First-principles data

PdMnSb in I-4m2 was studied in PET-OMat-S (machine-learned potential) (remark: not the ground state; doubtful), where its volume equals 20.0 Å³ per atom. In experiments on PdMnSb (F-43m), the volume is 20.16 Å³/atom (diffraction).

HfO2 in P42/nmc (+2% biaxial strain in the (001) plane) was studied in PBE, where its volume equals 11.6 Å³ per atom. Experimentally, unstrained HfO2 (P21/c) has a volume of 11.53 Å³/atom (diffraction).

Within PET-OMat-S (machine-learned potential), TaCoSi2 in Pmmm is found to have a lowest optical phonon at the zone centre (negative if imaginary) of -54.00 cm⁻¹.

Within PBEsol, hexagonal CdTe in P6_3mc is found to have a volume of 33.9 Å³ per atom. In the lab, CdTe (F-43m) shows a volume of 34.01 Å³/atom (diffraction).

Within PBE, InNdCa2 in Fm-3m is found to have a magnetic moment of 1.17 μB per atom.

CuGaRbAs2 in P-4m2 was studied in WC (remark: doubtful), where its density of states within about 0.2 eV of the Fermi level equals 0.205 states/eV per atom.

AlScAg2O4 in P-3m1 was studied in PBE (remark: without LO-TO splitting), where its highest zone-center phonon equals 685 cm⁻¹.

Within r2SCAN, cubic RbGeI3 is found to have a Poisson's ratio (Hill average) of 0.253, a longitudinal speed of sound in a polycrystal of 2.909 km/s, a transverse speed of sound in a polycrystal of 1.672 km/s and an elastic Debye temperature of 159.4 K.